Simulation summary

With GGA-PBEsol, we obtain for a (010)-cut slab of platinum monogermanide (about 7 Å thick, with Co for the outermost Pt) a DOS near EF (about ±0.2 eV) of 0.691 states/eV per atom, a spin polarization near EF of -24.64 % and a largest single-site spin moment (m_max) of 0.288 Bohr magnetons. Calculations on a neutral vacancy on the copper sublattice in 2H-copper indium oxide (32-atom cell) with GGA-PBEsol (remark: doubtful) yield a total spin moment ms of the cell of 0.352 Bohr magnetons and a largest single-site spin moment (m_max) of 0.121 Bohr magnetons. Calculations on C substituting for N in Ca2N (R-3m) (25% C) with r²SCAN yield an a-axis length of 3.676 Å, a c of 19.49 Å, a ⟨d⟩ from the doped site to its 6 NNs of 2.482 Å and a ΔV_atom/V_atom of 5.163 %. With GGA-PBE, we obtain for AuAg3Cu8Sn4 (Cm) a DOS near EF (about ±0.4 eV) of 0.302 states/eV per atom. Calculations on the (001) surface of Pb (Fm-3m) (9.8 Å film) with EAM (force field) yield a surface energy σ of 0.61 J m⁻². Measurements on Pb (Fm-3m) find a mean surface energy of 0.56 J/m² (generally measured just below the melting point). Calculations on a two-dimensional (2D) nanosheet of platinum disulfide (P3̄m1, trigonal) (3 layers) with SCAN yield an electron affinity χ of 4.84 eV. Calculations on a (110)-oriented surface of TiGeSi (F222, orthorhombic) (4.3 Å film) with LDA (remark: doubtful: it includes the strain energy of another functional's geometry) yield a surface energy σ of 1.98 J m⁻². Calculations on a (010)-oriented surface of monoclinic dicopper tin trisulfide (16.9 Å film) with LDA yield an ionisation energy of 5.04 eV. Experimentally, Cu2SnS3 (Cc) has an ionisation energy of 5.18 eV (powder, photoemission yield spectroscopy). Calculations on a two-dimensional (2D) nanosheet of ordered Zr₀.₇₅Ti₀.₂₅Se₂ (Pmm2, orthorhombic) (1 layer) with r²SCAN yield a theoretical energy band gap of 0.61 eV. With SevenNet-l3i5+D3(BJ) (machine-learned potential), we obtain for a (112̄0)-oriented surface of ZnCd₂Te₃ (P3m1, trigonal) (6.9 Å film) a surface energy σ of 0.37 J m⁻². Calculations on a phosphorus-on-tellurium substitution (next to 2 Bi and 1 Sb) in a sheet of BiSbSTe₂ (12.5% P) with GGA-PBEsol yield a distance between the outermost atomic planes of 7.016 Å, a ⟨d⟩ from the doped site to its 3 NNs of 2.664 Å and an areal strain based on area per atom of -1.611 %. With HSEsol, we obtain for a two-dimensional (2D) nanosheet of CrMoO₅S (Pm, monoclinic) (2 layers) (remark: doubtful) an ionisation energy of 8.86 eV. Calculations on a (111)-cut slab of cobalt disilicide (about 12 Å thick) with GGA-PBEsol yield a DOS near EF (about ±0.2 eV) of 0.535 states/eV per atom. With r2SCAN+D3(BJ)-ATM, we obtain for Sn4Se5S3 (Cm) (remark: doubtful) an electron effective mass m* of 0.45 mₑ. Calculations on the (001) surface of CdSe2O5 (C2/c) (5.2 Å film) with GGA-PBEsol yield an electron affinity χ of 3.35 eV. Calculations on Ga3Al3Sb3BiAs2 (Cm) with LDA (remark: doubtful: it includes the strain energy of another functional's geometry) yield a formation enthalpy of -0.16 eV per atom.